Simulation summary

compound; space group; system; expt.; theory; remark; result
intermetallic WRh7; Fm-3m; -; -; GFN1-xTB (tight binding); -; V/N 14.4 A^3/atom
ScHfSb; P4/nmm; -; -; hybrid DFT (HSE06); -; calculated energy gap 0.00 eV
intermetallic IrMn; P4/mmm; (001)-plane biaxial strain: +1.5%; -; BEEF-vdW; -; "density of electronic states g(E) within roughly 0.4 eV on either side of the Fermi level 1.116 states/eV per atom; largest atomic spin magnetic moment 2.710 μB; magnetocrystalline anisotropy energy E_MCA (positive favors an easy axis) 1.135 meV/atom; Ku 13.29 MJ/m³; μ_orb of the most magnetic element 0.087 μB; strain energy Es 5.204 meV/atom"
Ag2Ga2STe3; Pm; P1 order with 50% unlike pairs; -; DFT (PBEsol); -; formation enthalpy -0.19 eV/atom
GeSeTe; I2_12_12_1; -; -; hybrid DFT (HSE06); -; calculated energy gap 1.65 eV
Pb7SnS6Se2; P2/m; (100)-plane biaxial strain: +3%; -; MACE-MPA-0 (machine-learned potential); -; V/N 28.7 A^3/atom
Sc2ZrO (scandium zirconium oxide); P6_3/mmc; -; -; HSEsol; -; calculated energy gap 0.00 eV
Cd2HgZnSe4; Ima2; -; -; r2SCAN0; doubtful: it includes the strain energy of another functional's geometry; energy relative to the Amm2 ordering -0.960 meV/atom
PbCd2ZnSe4 (lead cadmium zinc selenide); Pm; -; -; SevenNet-l3i5 (machine-learned potential); -; "Voigt–Reuss–Hill shear modulus 7.68 GPa; isotropic Young's modulus in the Voigt–Reuss–Hill (VRH) scheme 21.64 GPa; νH 0.408; longitudinal sound velocity vl (polycrystalline) 2.990 km s⁻¹; isotropic aggregate VS 1.177 km s⁻¹; ΘD (elastic) 127.2 K"
NbPtSi (niobium platinum silicide); Imma; -; -; MACE-MPA-0 (machine-learned potential); -; "Voigt–Reuss–Hill shear modulus 82.15 GPa; isotropic Young's modulus in the Voigt–Reuss–Hill (VRH) scheme 218.3 GPa; νH 0.329; longitudinal sound velocity vl (polycrystalline) 5.235 km s⁻¹; isotropic aggregate VS 2.644 km s⁻¹; ΘD (elastic) 358.7 K"
CN2OS2; P2_12_12_1; -; -; rev-vdW-DF2; -; V/N 17.2 A^3/atom
intermetallic Sc4PtNi2Sn; R-3m; cell parameters taken from Sc4PtNi2Ga; -; DFT (r2SCAN); -; "density of electronic states g(E) within roughly 0.2 eV on either side of the Fermi level 0.632 states/eV per atom; Voigt–Reuss–Hill shear modulus 38.65 GPa; isotropic Young's modulus in the Voigt–Reuss–Hill (VRH) scheme 106.1 GPa; C11 192.9 GPa; C12 123.6 GPa; C13 101.5 GPa"
CdO; Pm-3m; at 6 GPa; CdO (Fm-3m) at ambient pressure: volume = 12.95 Å³/atom (diffraction); PET-OMAD-S (machine-learned potential); -; V/N 11.6 A^3/atom
C6Cl4O2; P2_1/c; (001)-plane biaxial strain: +0.75%; -; GW (G0W0 from r2SCAN); -; calculated smallest valence-to-conduction band gap at the same k-point 4.267 eV
Fe5Ga2Al; I4/mmm; no spin; -; rMS-RPBEl; -; V/N 11.3 A^3/atom
intermetallic Zr2CrMnCo2; Cmcm; (100)-plane biaxial strain: +3%; -; hybrid DFT (HSE06); doubtful: it relaxed to a cell whose proportions differ from the given one's by over 8%; V/N 17.7 A^3/atom
C2F4; P21/c; -; -; rev-vdW-DF2; -; V/N 12.2 A^3/atom
Rb2BaSn2Se4 (rubidium barium tin selenide); C2/m; -; -; hybrid DFT (HSE06); -; conduction-band effective mass 0.32 m0
C4H5AsO4S; P-1; -; -; r2SCAN+rVV10; -; lowest zone-center optical phonon frequency (negative if imaginary) 35.17 cm^-1
CSe2; P4_2/mnm; [110], [001] shear strain component = +0.75%; -; rVV10; doubtful; directional harmonic mean hole mass ⟨1/mh*⟩⁻¹ 0.949 m0
intermetallic TiCoAg; I4mm; at 7.5 GPa; -; LDA (VWN); -; "density of electronic states g(E) within roughly 0.2 eV on either side of the Fermi level 0.619 states/eV per atom; avg. Fermi velocity vF 2.646 10⁵ m/s"
Ga4Si2TeSe; I-4; -; -; HSE12; -; calculated energy gap 1.52 eV
MoVTe4 (molybdenum vanadium telluride); P-3m1; +2% biaxial strain parallel to (0001), zero out-of-plane strain; -; rev-vdW-DF2; -; "density of electronic states g(E) within roughly 0.4 eV on either side of the Fermi level 0.343 states/eV per atom; spin polarization near EF -18.45 %; largest atomic spin magnetic moment 0.890 μB; strain energy Es 8.501 meV/atom; average in-plane stress (σxx + σyy)/2 (tensile > 0) 2.641 GPa"
InB6N4As3; Imm2; -; -; DFT (r2SCAN); -; V/N 10.3 A^3/atom